DFT results

Crystal	Space group	System	Functional	Remark	Highest-frequency Γ mode without LO–TO splitting [cm-1]	observed
beta-Sn	I41/amd	+1% biaxial strain in the (001) plane	PW91	without LO-TO splitting	119	unstrained Sn (beta-Sn, body-centred tetragonal, I41/amd): highest zone-centre phonon 125.1 cm⁻¹ (300 K, Raman scattering)
orthorhombic GaInN2	#26	+0.75% uniaxial strain along [010]	GFN1-xTB (tight binding)	without LO-TO splitting	457	-
hafnium diselenide (HfSe2)	-	two-dimensional (2D) nanosheet	PBE	without LO-TO splitting	222	-
trigonal ZnMg2O3	#164	+2.4% biaxial strain in the (0001) plane, other dimensions held	LDA	without LO-TO splitting	599	-
cubic scandium nitride (ScN)	#225	on the lattice of TiN	PBE	without LO-TO splitting	451	ScN (Fm-3m): highest zone-centre phonon 340.7 cm⁻¹ (film, spectroscopic ellipsometry)
rhombohedral FeRuBi2O6	#146	-	CHGNet 0.3.0 (machine-learned potential)	without LO-TO splitting	647	-
hexagonal AgNi	#187	-	PET-OMat-S (machine-learned potential)	without LO-TO splitting	228	-
tetragonal Cd4CsAs3	#123	-	PET-MAD-S 1.6 (machine-learned potential)	without LO-TO splitting	183	-
Sn3SiC4	P-43m	-2.4% biaxial strain in the (001) plane	PBE	without LO-TO splitting	700	-
cubic perovskite NbSrO3	-	-	PBEsol	without LO-TO splitting	619	-
tetragonal GaIn2P3	#119	-2% biaxial strain in the (110) plane	PBEsol	without LO-TO splitting	347	-
rhombohedral Ga5P3As2	#160	-	PBE	without LO-TO splitting	361	-
trigonal lithium indium diselenide (LiInSe2)	#156	-	PBEsol	without LO-TO splitting	400	-
monoclinic Ga3BAs3Sb	#8	-	PET-OMat-S+D3(BJ) (machine-learned potential)	without LO-TO splitting	547	-
zinc blende aluminum phosphide	-	+1.2% biaxial strain in the (110) plane	PBE	without LO-TO splitting	421	unstrained AlP (F-43m): zone-centre TO phonon 13.2 THz
NbV3O8	Cmmm	-	MACE-MPA-0 (machine-learned potential)	without LO-TO splitting	723	-
orthorhombic CoFePd2	#25	-	PET-OMat-S (machine-learned potential)	without LO-TO splitting	229	-
tungsten disulfide (WS2)	-	two-dimensional (2D) nanosheet, +0.8% biaxial strain in its plane	PBE	without LO-TO splitting	423	-
ZrTiCo2Bi2	P-4m2	-	r2SCAN	without LO-TO splitting	250	-
cubic Zn2ScAu	#225	-	PET-MAD-S 1.6 (machine-learned potential)	without LO-TO splitting	249	-
hexagonal Hg2La	#191	-	PBEsol	without LO-TO splitting	120	-
Hf4TiC5	R-3m	-	SevenNet-l3i5 (machine-learned potential)	without LO-TO splitting	699	-
AlB2-type TaB2	P6/mmm	+3.38% shear strain between [11-20] and [1-100]	PBE	without LO-TO splitting	831	-
cubic Li3Bi	Fm-3m	-2.25% uniaxial strain along [111]	revPBE	without LO-TO splitting	326	-
Cd2SSe	P3m1	-	PBEsol	without LO-TO splitting	263	-
tetragonal Al2CuNi	#123	+4.5% biaxial strain in the (001) plane, other dimensions held	PBE	without LO-TO splitting	316	-
cubic In4SbAs3	#215	+3% biaxial strain in the (001) plane	MACE-MPA-0 (machine-learned potential)	without LO-TO splitting	194	-
MgCd2ZnO4	Pm	-	SevenNet-0 (machine-learned potential)	without LO-TO splitting	516	-
trigonal Zn2SeTe	#156	+3% biaxial strain in the (0001) plane	PBE+U	without LO-TO splitting	195	-
tetragonal Al6WTi	#123	-0.8% biaxial strain in the (001) plane	PET-OMAD-S (machine-learned potential)	without LO-TO splitting	376	-
orthorhombic SiGe	#51	-1% biaxial strain in the (010) plane	GFN1-xTB (tight binding)	without LO-TO splitting	450	Si0.5Ge0.5 (diamond-type random alloy, Fd-3m): highest zone-centre phonon 490 cm⁻¹ (film, 300 K, Raman scattering)
rock-salt CsCl	Fm-3m	-	r2SCAN	without LO-TO splitting	102	CsCl (Pm-3m): highest zone-centre phonon 101 cm⁻¹ (film, far-infrared transmission)